Computed values

* KNaNiF4 [Fmm2], -1.5% biaxial strain in the (001) plane: DFT-r2SCAN volume 13.5 Å³ per atom
* SiC [Iba2]: DFT (LDA) calculated smallest direct gap 1.956 eV; vs experiment: SiC (3C, F-43m): smallest direct gap = 6.0 eV (298 K)
* tungsten molybdenum sulfide WMo2S6, atomically thin sheet: rev-vdW-DF2 ionization energy 5.89 eV
* lead tin oxide PbSn3O8 [Cmmm]: revPBE volume 13.8 Å³ per atom
* SnGe [P63/mmc]: DFT-PBE density of states within about 0.2 eV of the Fermi level 0.516 states/eV per atom, energy relative to the P3m1 structure 128.1 meV/atom
* tetragonal CsO2, under biaxial strain of -1% in the (001) plane: DFT (LDA) (remark: without LO-TO splitting) highest zone-center phonon 1204 cm⁻¹; vs experiment: unstrained CsO2 (I4/mmm): highest zone-centre phonon = 1137 cm⁻¹ (300 K, Raman)
* HfSiO4 [Cmmm]: DFT (LDA) density 7.555 g/cm³, mean distance to the nearest neighbour 1.836 Å, lattice constant a 6.294 Å, lattice constant b 6.456 Å, lattice constant c 2.927 Å; vs experiment: HfSiO4 (hafnon, zircon type, I41/amd): density = 6.976 g/cm³ (from X-ray cell)
* indium chromium fluoride In2CrF5 [Cmcm]: DFT-r2SCAN largest spin moment on one atom 2.850 μB
* scheelite-type BiAsO4: HSE06@PBE calculated smallest direct gap 4.324 eV
* Mg2ScNbO6 [P4/mmm]: DFT-r2SCAN formation energy -2.67 eV per atom
* HfZr2Ti3N6 [Cm], -1.5% biaxial strain in the (001) plane: DFT-PBEsol density of states within about 0.4 eV of the Fermi level 0.348 states/eV per atom, energy relative to the unstrained cell 9.600 meV/atom, mean in-plane stress, positive in tension -9.870 GPa
* PbSn2SSe2 [P-3m1], -3.6% biaxial strain in the (11-20) plane, other dimensions held: DFT-PBEsol mean in-plane stress, positive in tension -5.799 GPa